Computed values

## PdMn in Pm-3m, on the lattice of NiMn
PBE results
magnetization M: 2.1 μB/atom

## CrNbWN$_3$ in R32, #155
SCAN results
magnetization M: 0.3 μB/atom

## Mn$_2$CuAgSb$_2$ in P-4m2, #115, +0.75% biaxial strain in the (001) plane
PBEsol results
magnetization M: 0.0 μB/atom

## FeBaSiO$_4$ in Pnma, #62
PBE+U results
magnetization M: 0.0 μB/atom

## Sn$_4$NiLi in I4/mcm, #140
PBE results
magnetization M: 0.0 μB/atom

## NiO, sheet
HSE06 results
magnetization M: 0.0 μB/atom

## Co$_2$YKO$_6$ in P4/mmm, #123
vdW-DF results
magnetization M: 0.3 μB/atom

## Mn$_4$Y$_2$Ba$_2$O$_{11}$ in Cmmm, #65
PBE+U results
magnetization M: 0.8 μB/atom

## RhFe$_3$ in R-3m, #166
WC results
magnetization M: 2.1 μB/atom
observed: Fe0.75Rh0.25 (alloy): saturation moment per atom 2.39 μB (0 K)

## ramsdellite MnO2 in Pnma, +3% biaxial strain in the (001) plane
r²SCAN results
magnetization M: 0.0 μB/atom

## ReMoTe$_4$ in P-6m2, #187
PBE results
magnetization M: 0.1 μB/atom

## MnBi (manganese bismuthide) in P6$_3$/mmc, #194
PBE results
magnetization M: 1.7 μB/atom
observed: saturation moment per atom 1.92 μB (NiAs type, low-temperature phase)

## MnFe2PdNi8 in P4mm
PBEsol results
magnetization M: 1.2 μB/atom

## NiCu$_2$Co in Cm, #8, on the lattice of CoPt2Ni
PBEsol results
magnetization M: 0.6 μB/atom

## CuCs$_3$F$_5$ in P4/mbm, #127, +1.5% uniaxial strain along [110]
PBE results
magnetization M: 0.1 μB/atom

## Ti$_3$NbO$_8$ in C2/m, #12, +2.4% uniaxial strain along [100], other dimensions held
PBE results
magnetization M: 0.0 μB/atom

## Heusler Co2MnGa in Fm-3m
MS2 results
magnetization M: 1.0 μB/atom
observed: saturation moment per atom 1.01 μB (cubic Heusler)

## Cr$_2$As in P4/nmm, #129, -1% biaxial strain in the (001) plane
PBE results
magnetization M: 0.0 μB/atom

## cubic FeBaO$_3$ in Pm-3m, #221
HSE06 results
magnetization M: 0.8 μB/atom
observed: saturation moment per atom 0.7 μB (cubic perovskite, powder, in a saturating field, magnetisation)

## α-manganese monotelluride in P6$_3$/mmc, #194, +0.8% biaxial strain in the (0001) plane
HSE06 results
magnetization M: 0.0 μB/atom

## Mo$_2$CrTi$_3$N$_6$ in P-6, #174
AM05 results
magnetization M: 0.0 μB/atom

## RhCo in P3m1, #156, on the lattice of CoFe
r²SCAN+rVV10 results
magnetization M: 1.1 μB/atom

## Rh11Co4Zn in P2/m
PBE results
magnetization M: 0.0 μB/atom

## 2H-AgNiO2 in P63/mmc
PBE results
magnetization M: 0.2 μB/atom

## Re$_2$S$_3$Te in P3m1, No. 156
r²SCAN results
magnetization M: 0.1 μB/atom

## IrCo in R-3m, #166
LDA results
remark: not the ground state
magnetization M: 0.7 μB/atom

## Fe$_2$MnSi in Fm-3m, #225, +1.2% uniaxial strain along [111]
PBEsol results
magnetization M: 0.8 μB/atom
observed: unstrained Fe2MnSi (Fm-3m): saturation moment per atom 0.575 μB (saturation magnetization)

## Ni$_5$PdFeMn in Amm2, #38
PBE results
magnetization M: 1.2 μB/atom

## Sr2TiCrO6 in P4/mmm, -2.25% biaxial strain in the (001) plane
TPSS results
magnetization M: 0.2 μB/atom

## ZnMn$_2$S$_3$ in Immm, #71, +4.5% uniaxial strain along [001], other dimensions held
LDA results
remark: not the ground state
magnetization M: 1.4 μB/atom

## Co in Fm-3m
WC results
magnetization M: 1.6 μB/atom
observed: saturation moment per atom 1.7 μB (close-packed cubic)

## Ga$_6$Fe$_2$Nb$_3$ in Pmmn, #59
PBE results
magnetization M: 0.0 μB/atom